Within DD-r2SCANH with spin-orbit coupling, BaZr(BO3)2 in R-3 is found to have a theoretical band-gap energy of 7.77 eV.
A (0001)-oriented surface of Ba₂Mg₁₇ in R3̄m, #166 was studied in r2SCAN+rVV10, where its specific surface energy equals 0.81 J/m2.
Lu₂MoO₆ in C2/c, #15 was studied in DFT (r2SCAN), where its ρ_calc equals 8.21 g/cm³, its energy relative to competing phases equals -31 meV per atom and its atomisation energy per atom equals 6.65 eV/atom.
Within r2SCAN+rVV10, Na₂Mn₂S₃ in C2/c, #15 is found to have a shear modulus of elasticity of 19 GPa and a tensile modulus of 50 GPa.
Within DFT (r2SCAN), NiPdAl₂ in P4/mmm, #123 is found to have a magnetic moment per atom of 0.00 μB per atom.
The Hg(In) defect in In₄GeS₄ in Pa3̄, #205 was studied in r2SCAN, against HSE06's band edges, where its donor level below the CBM equals 1.33 eV, its acceptor CTL w.r.t. VBM equals 0.68 eV, its deepest defect transition level, from the nearer of the VBM and CBM equals 0.68 eV, its defect emission peak energy equals 1.11 eV and its classical energy barrier to non-radiative capture at the defect equals 0.83 eV.
CdIn₄P₄S in R3m, #160 was studied in DFT (r2SCAN), where its bulk modulus equals 66 GPa.
Within HSEsol, Zn₈Ge₈Sb₁₅P in C2, #5 is found to have a magnetic moment per atom of 0.00 μB per atom.
Within DD-r2SCANH with spin-orbit coupling, Sr₂Sc₂O₅ in C2/m, #12 is found to have a theoretical band-gap energy of 6.47 eV.
Within DFT (r2SCAN), SrZnGe₂ in Cmcm, #63 is found to have a magnetic moment per atom of 0.00 μB per atom.
Measurements on As2TeSe2 (amorphous) find an optical gap of 1.0 eV (298 K, glass; edge at 15% transmission, 0.178 cm thick (absorption about 8 cm-1), optical transmission). Within hybrid DFT (HSE06), As₂TeSe₂ in R3̄m, #166 is found to have a theoretical band-gap energy of 0.46 eV.
chalcopyrite magnesium germanium arsenide was studied in DFT (r2SCAN), where its volume equals 24.6 Å3/atom.
Within DFT (r2SCAN), Zn₃In₂F₈ in C2/m, #12 is found to have a volume of 17.4 Å3/atom.
A (001)-oriented surface of Ta₄GeB in P4/nbm, #125 was studied in DFT (r2SCAN) (remark: on (001), with the saddle 0.67 eV below the gas), where its dissociative adsorption barrier of gas-phase H₂O (r2SCAN) equals 0.00 eV.
Within DFT (r2SCAN), a (0001)-oriented surface of Hf₆Al₇ in R3̄m, #166 is found to have a specific surface energy of 1.73 J/m2.
Within r2SCAN+rVV10, the (010) surface of NbSe5 in Cmcm is found to have a specific surface energy of 0.15 J/m2.
Experimentally, PdSeO3 (P21/m) has an optical gap of 2.71 eV (nanostructure, 2 layers, UV-vis absorption). PdSeO₃ (palladium selenite) in P2₁/m, #11 was studied in hybrid DFT (HSE06), where its theoretical band-gap energy equals 2.77 eV.
C₂H₂N₆ in P2₁/c, #14 was studied in DFT (r2SCAN), where its ε_elec from r2SCAN equals 2.97.
Within DFT (r2SCAN), Th₂CN in R3̄m, #166 is found to have a ρ_calc of 11.05 g/cm³, an atomisation energy per atom of 7.17 eV/atom and an electronic density of states at the Fermi level N(EF) of 0.314 per eV per atom.
Cu24Ta7PSe32 in P-43m was studied in r2SCANh, where its volume equals 23.3 Å3/atom.
A (010)-oriented surface of Mg₂CdTe₃ in Cc, #9 was studied in DFT (r2SCAN), where its Ead (intact H₂, r2SCAN) equals -0.09 eV.
Cu₂ZnSiSeS₃ in Cm, #8 was studied in DFT (r2SCAN), where its shear modulus of elasticity equals 36 GPa and its tensile modulus equals 96 GPa.
Within hybrid DFT (HSE06), calcite calcium carbonate in R3̄c, #167 is found to have a magnetic moment per atom of 0.00 μB per atom.
Within r2SCAN+rVV10, Mg₃Pd₄Si in I4/mmm, #139 is found to have a bulk modulus of 123 GPa.
A (112̄0)-oriented surface of Sr₃Al₂O₆ (tristrontium aluminate) in R3̄m, #166 was studied in r2SCAN+rVV10 (remark: a learned potential puts a cut that couldn't be used 1.03 J/m² lower; the crystal distorts in a learned potential), where its semilocal IP equals 4.17 eV and its electron affinity χ from a semilocal functional equals 0.26 eV.
In the lab, TaSe2 (P-6m2) shows a density of 8.665 g/cm³ (4Ha). Within rev-vdW-DF2, 4Ha-tantalum diselenide is found to have a ρ_calc of 8.58 g/cm³, an energy relative to competing phases of -56 meV per atom and an electronic density of states at the Fermi level N(EF) of 0.87 per eV per atom.
Ti3ZnO in Pm-3m was studied in r2SCAN+rVV10, where its magnetic moment per atom equals 0.00 μB per atom.
Within r2SCAN+U, Cr₄Sn₃(BP₃O₁₂)(PO₄)₅ in Cm, #8 is found to have a volume of 11.9 Å3/atom.
In experiments on MgGa2O4 (spinel, Fd-3m), the density is 5.317 g/cm³ (single crystal, X-ray density). inverse spinel magnesium gallate in Imma, #74 was studied in r2SCANh, where its theoretical lowest direct bandgap equals 4.43 eV, its ρ_calc equals 5.40 g/cm³ and its energy relative to competing phases equals 6 meV per atom.
A (110)-oriented surface of hexagonal tungsten bronze-type aluminum fluoride was studied in DFT (r2SCAN) (remark: may be polar), where its specific surface energy equals 2.76 J/m2.
Within r2SCAN+rVV10, a (010)-oriented surface of LaTaO₄ (lanthanum tantalate) in P2/c, #13 is found to have an electron affinity χ from a semilocal functional of 2.77 eV and a semilocal IP of 7.19 eV.
The V(N)⁰ defect in Sc₃Ti₅N₈ in R3̄m, #166 (N-rich) was studied in DFT (r2SCAN), where its E_f equals 3.51 eV.